Computed values

mohite (dicopper tin trisulfide) (biaxial ε∥ = +1.2%, (001) plane) was studied in r2SCAN, where its cell length a equals 6.721 Å, its b lattice parameter equals 11.64 Å, its c equals 6.623 Å, its crystallographic density Dx equals 4.669 g/cc, its mean nearest-neighbour (NN) spacing equals 2.325 Å and its shortest center-to-vertex distance in the Cu coordination polyhedron equals 2.297 Å. In experiments on Cu2SnS3 (Cc), a = 6.65, b = 11.53, c = 6.66 Å (powder, on the paper's own axes). In experiments on unstrained Cu2SnS3 (monoclinic, Cc), the density is 4.708 g/cm³ (single crystal, X-ray density).